compound & symmetry & system & functional & remark & result & lab value \\
\hline
Cu7Ge & Fm-3m & interstitial Zn & r2SCAN & with one Cu atom pushed out of its site, sensitive to the k-mesh & single-Zn insertion potential -1.41 V & - \\
La3InTe6 & Cmc21 & (110) surface & r2SCAN & - & valence band maximum below the vacuum level 4.8 eV & - \\
LaMg5Zn2 & Immm & (103) surface & r2SCAN & - & surface energy σ 0.9 J/m2 & - \\
Ta$_3$W & Immm & single vanadium impurity atom & r2SCAN & - & ΔH$_{sol}$(V on Ta site) 0.16 eV; enthalpy of solution of V substituting for Ta at the solubility limit 0.42 eV; change in supercell volume on replacing one tantalum atom with vanadium -4.0 Å^3; solute–vacancy binding energy of V substituting for Ta -0.05 eV & - \\
ordered Cd$_{0.8}$Zn$_{0.2}$Te & R3m & - & HSE06 & - & theoretical direct band gap 1.57 eV & Cd0.8Zn0.2Te (alloy, F-43m): band gap = 1.57 eV (300 K, optical transmission cut-on) \\
V$_2$SiO$_5$(001) & I4$_1$/amd & - & the study of adsorption in HSE06 (starting from r2SCAN's structures) & - & HSE06 adsorption energy of OH -1.07 eV & - \\
BiMgO$_3$ & R3 & - & HSE06 & - & theoretical direct band gap 2.83 eV; theoretical band gap with SOC 2.16 eV; density ρ 7.45 g/cm^3; E$_{hull}$ (compound itself excluded from the hull) 96 meV/atom & - \\
YIn$_2$Te$_4$(0001) & R$\bar{3}$m & - & rev-vdW-DF2 & - & electron work function 4.3 eV & - \\
Li$_3$Ni$_4$Si$_2$ & P$\bar{3}$m1 & - & r2SCAN & - & density ρ 5.36 g/cm^3; E$_{hull}$ (compound itself excluded from the hull) 23 meV/atom; cohesive energy of the solid 4.04 eV per atom; density of states at the Fermi energy 0.49 per eV per atom & - \\
Pb$_3$Bi$_2$Te$_6$ & R$\bar{3}$m & - & r2SCAN+rVV10 & - & heat of formation -0.4 eV per atom & - \\
Cs7Fe4F15 & P21/c & - & r2SCAN+U & - & K$_0$ 33 GPa & - \\
Ba$_{16}$O$_{15}$S & Im$\bar{3}$m & - & PBEsol & - & K$_0$ 74 GPa & - \\
Bi$_3$Te$_4$(10$\bar{1}$7) & R$\bar{3}$m & - & LDA & - & electron work function 4.3 eV & - \\
Ni$_4$AlGe$_3$(010) & Cm & non-spin-polarized & r2SCAN & - & electron work function 4.7 eV & - \\
Er3GaS6 & Pnnm & - & r2SCAN & 4f moments left out & magnetization M 0.0 μB/atom & - \\
NaYP2O7 & P21/m & - & r2SCAN & - & ion-clamped dielectric constant (r²SCAN) 2.44 & - \\
Ti$_2$Zn$_2$In(130) & Cmmm & - & r2SCAN & - & electron work function 4.4 eV & - \\
RaLaAuS3 & Cmcm & - & G0W0 with spin-orbit coupling & - & theoretical E$_g$ 2.7 eV & - \\
Y16HgSi31 & Fmm2 & - & r2SCAN & - & magnetization M 0.0 μB/atom & - \\
PbCu$_3$Ni$_4$V$_{16}$O$_{48}$ & C2 & - & r2SCAN & the magnetic order is undecided & magnetization M 0.1 μB/atom & - \\
Ba$_2$PdGe$_3$(111) & Fmmm & - & RPBE & - & H adsorption energy (RPBE) -0.07 eV; N adsorption energy (RPBE) 0.37 eV; ΔE_H* − ΔE_N* (RPBE) -0.441 eV & - \\
NbVO$_5$ & P4/nmm & - & r2SCAN & - & shear modulus 48 GPa; Young's modulus E 123 GPa & - \\
Ga$_2$Te$_3$ & Cc & - & HSE06+D3 & - & mean atomic volume 30 Å³ per atom & - \\
Ca3Bi2Te6 & R-3m & - & r2SCAN+rVV10 & - & mean atomic volume 34 Å³ per atom & - \\
Fe6Ge2B & P-62m & - & r2SCAN & - & density ρ 7.97 g/cm^3; E$_{hull}$ (compound itself excluded from the hull) 22 meV/atom; cohesive energy of the solid 4.76 eV per atom; density of states at the Fermi energy 0.50 per eV per atom & - \\
ZnTi$_3$N$_2$(10$\bar{1}$0) & P6$_3$/mmc & - & r2SCAN & - & electron work function 3.4 eV & - \\
cubic LaTiO$_3$ & Pm$\bar{3}$m & - & r2SCAN & - & magnetization M 0.0 μB/atom & LaTiO3 (phase not stated): saturation moment per atom = 0.0014 μB (4.2 K, weak ferromagnet) \\
BiScO4 & Cmmm & - & r2SCAN+rVV10 & - & density ρ 6.88 g/cm^3; E$_{hull}$ (compound itself excluded from the hull) 22 meV/atom; cohesive energy of the solid 5.20 eV per atom & - \\
Sr$_3$SbAs$_2$ & P$\bar{6}$2m & - & r2SCAN+rVV10 & - & mean atomic volume 33 Å³ per atom & - \\
Tl3Te2 & P-3m1 & (10-12) surface & r2SCAN & - & electron work function 4.0 eV & - \\
CeZnGeO & P4/nmm & (101) surface & r2SCAN & - & surface energy σ 1.1 J/m2 & - \\
Sc$_2$Ta$_3$Ge$_4$(11$\bar{3}$) & P2$_1$/c & - & r2SCAN & - & surface energy σ 2.0 J/m2 & - \\